DFT results

crystal  symmetry  case  functional  remark  result  expt.
Ta₂VC  P6₃/mmc  -  SevenNet-0 (machine-learned potential)  -  lowest zone-center optical phonon frequency (negative if imaginary) 28.97 cm⁻¹  -
zinc blende GaN  -  (110)-plane biaxial strain: +3%  Stillinger-Weber (force field)  -  atomic volume 11.9 Å³/atom  unstrained GaN (P63mc): volume 11.52 Å³/atom (diffraction)
Ca2PdNiZn  Imm2  -1.5% biaxial strain in the (001) plane  DFT-PBEsol  -  average DOS within approximately ±0.2 eV of the Fermi level 0.456 states/eV per atom; energy relative to the unstrained structure 2.908 meV per atom; mean in-plane stress (negative in compression) -1.554 GPa  -
MoP  P-6m2  +2.4% uniaxial strain along [1-100]  r2SCAN+SOC  -  calculated energy gap 0.00 eV  unstrained MoP (P-6m2): band gap 0 eV (a metal, no gap)
CaCdBi  I4/mmm  -  BEEF-vdW  -  average DOS within approximately ±0.2 eV of the Fermi level 0.282 states/eV per atom; VRH shear modulus G 9.57 GPa; Young's modulus (Voigt–Reuss–Hill average) 26.21 GPa; elastic tensor component C11 58.07 GPa; elastic tensor component C12 33.18 GPa; elastic tensor component C13 14.60 GPa  -
AgAuSnO₂  C2/c  -  DD-r2SCANH  -  calculated energy gap 1.58 eV  -
Al₄TiGeO₁₀  Amm2  -  DFT-PBEsol  -  compression modulus 198 GPa  -
ZrRhAl₂  Cmcm  -  DFT-HSE06  -  average DOS within approximately ±0.2 eV of the Fermi level 0.408 states/eV per atom  -
BeMg₃Te₄  Cm  -  DFT-r2SCAN  -  static ε_r 7.9  -
B₂Al₄P₅As  P3m1  (0001)-plane biaxial strain: -0.75%  r2SCANh  -  atomic volume 17.6 Å³/atom  -
Ru3CdAl4  Pmmm  -  DFT-r2SCAN  -  ρ_calc 7.688 g/cm3; avg. NN distance r_NN 2.553 Å; unit cell dimension a 3.101 Å; b-axis lattice constant 4.252 Å; length of lattice vector c 8.576 Å; mean bond length between the Cd site and its 14 nearest neighbours 2.847 Å  -
Li₃SbSe₃S  Cm  -  GW (G0W0 from HSE06)  -  calculated energy gap 3.53 eV  -
BaAg2TiF8  P2/m  at 2 GPa  optB88-vdW  -  atomic volume 15.3 Å³/atom  -
Sc4Au3In  R-3m  +2% biaxial strain in the (10-10) plane  DFT-HSE06  -  average DOS within approximately ±0.2 eV of the Fermi level 0.514 states/eV per atom; energy relative to the unstrained structure 7.879 meV per atom; mean in-plane stress (negative in compression) 3.075 GPa  -
SrMg₅P₄  P3̄m1  -  rMS-RPBEl  -  m_h* (harmonic average over directions) 0.364 m₀  -
SnGe₄Pb  Imm2  at 3 GPa  DFT-r2SCAN  -  lowest zone-center optical phonon frequency (negative if imaginary) 15.09 cm⁻¹  -
B₅N₂P₂As  I4̄m2  -  BLYP  -  average electron effective mass 0.34 m₀  -
W₄NbC₅  Amm2  -  DFT (LDA)  -  atomic volume 10.4 Å³/atom  -
CdHg₄Zn₃Te₈  P3m1  -  PET-OMat-S (machine-learned potential)  -  atomic volume 34.1 Å³/atom  -
VCo₃Al₂  P4/mmm  +1.2% uniaxial strain parallel to [001]  DFT-HSE06  -  average DOS within approximately ±0.2 eV of the Fermi level 0.345 states/eV per atom; spin polarization P close to the Fermi level 38.35 %; maximum local spin moment 1.555 μ_B  -
K₂InBiCl₆  R3  -  DFT-PBEsol  -  calculated E_g (direct) 2.097 eV  -
MgPb₄TeS₃Se  Cm  -  DFT-HSE06  -  atomic volume 27.2 Å³/atom  -
BaSiN2  I-42d  +2.4% biaxial strain in the (110) plane  SOGGA11  -  calculated energy gap 2.48 eV  unstrained BaSiN2 (Cmce): band gap 4.1 eV (powder, diffuse reflectance)
Ni₂Bi  Fd3̄m  -  DFT-PBEsol  -  average DOS within approximately ±0.2 eV of the Fermi level 0.828 states/eV per atom; spin polarization P close to the Fermi level 10.10 %; VRH shear modulus G 25.92 GPa; Young's modulus (Voigt–Reuss–Hill average) 73.10 GPa; elastic tensor component C11 156.8 GPa; elastic tensor component C12 124.7 GPa  -
TiNb₃W₂Al₂  I4mm  -  PET-OMAD-S (machine-learned potential)  -  enthalpy of formation -0.18 eV per atom  -
RbCrF₆  R3̄  -  GW (G0W0 from r2SCAN)  -  calculated energy gap 3.31 eV  -
Li2TlAsO4  I-42m  -  GAM  -  static ε_r 13.6  -
FeCoPt₂Ni₄  C222  -  DFT-r2SCAN  -  average DOS within approximately ±0.4 eV of the Fermi level 0.800 states/eV per atom; spin polarization P close to the Fermi level -65.51 %; ω_max(Γ) of the simulation cell 267.4 cm⁻¹; maximum local spin moment 3.308 μ_B; ΔH_mix relative to CoPtNi₂ (I4̄m2) and FePtNi₂ (I4̄m2) -3.252 meV per atom  -
RbH  R3m  -  DFT-HSE06  -  calculated E_g (direct) 3.930 eV  RbH (Fm-3m): band gap 4.91 eV (powder, optical transmission)
Ag₄Pd₂GaAl  P6̄m2  -  AM05  doubtful: it includes the strain energy of another functional's geometry  enthalpy of formation -0.17 eV per atom  -
Ta₄CuAl₃  P3m1  -  DFT-PBEsol  -  atomic volume 16.4 Å³/atom  -
LuNi₂B₂C  I4/mmm  +1% uniaxial strain parallel to [001]  DFT-PBEsol  -  electrical resistivity at 300 K 39.5 μΩ cm  unstrained LuNi2B2C (I4/mmm): resistivity 36 μΩ cm (single crystal, 300 K, dc transport)